When the (110) surface plane of chalcopyrite copper gallium selenide (5.9 Å slab) is calculated with PBEsol, the surface energy γ is 0.40 J m-2.
We ran PBE0@PBE on the (11$\bar{2}$0) surface plane of ordered Cd$_{0.5}$Zn$_{0.5}$Te [R3m] (8.9 Å slab) and found that its calculated VBM–CBM gap is 3.10 eV.
In experiments on CsCdBr3 (Pm-3m), a = 5.33 Å (diffraction). In experiments on CsCdBr3 (hexagonal, P63/mmc), the density is 4.77 g/cm³. When cubic perovskite caesium cadmium bromide is calculated with r2SCAN, the cell length a is 5.545 Å, the crystal density is 4.724 g/cm3, the nearest-neighbor distance averaged over all atoms is 3.002 Å and the Br–neighbour distance averaged over the 2 closest atoms is 2.772 Å.
When Ga4Al2AsP5 [P1] is calculated with HSE06@PBE, the calculated VBM–CBM gap is 2.22 eV.